Calculated properties

Compound	Space group	Case	Functional	Volume [Å³ per atom]	lab value
Sr3SnS5	Pbcn, orthorhombic	spin-restricted	r²SCAN	27	-
CdTe	Pa-3, cubic	-	r²SCAN+rVV10	31	CdTe (F-43m): volume = 34.01 Å³/atom (diffraction)
CoSbF6	P1	-	r²SCAN+U+rVV10	13	-
CaNb6Ga	P4/nmm	-	r²SCAN	19	-
Mg3Si9B36C	R3m, rhombohedral	-	r²SCAN	10	-
Cu2GaS3	Cc, monoclinic	-	r²SCAN	18	-
W3Sn2	P-3m1	-	r²SCAN	23	-
Ba2LuO3(O2)	P21/c	-	HSE	17	-
YZrIrO6	Pca2_1, orthorhombic	-	r²SCAN	12	-
MgNb3Fe8	P3m1	-	r²SCAN	14	-
BiNi2TiO6	P1, triclinic	-	r²SCAN+U+rVV10	12	-
MgCdZnO3	P2_1, monoclinic	-	r²SCAN	13	-
YMg3N3	R-3m, rhombohedral	-	r²SCAN	13	-
K3HSe2O8	C2/m, monoclinic	-	r²SCAN	15	K3HSe2O8 (C2/c): volume = 15.53 Å³/atom (diffraction)
InAlSn	P6_3/mmc, hexagonal	-	r²SCAN	24	-
BaRuI6	P-1, triclinic	-	r²SCAN	38	-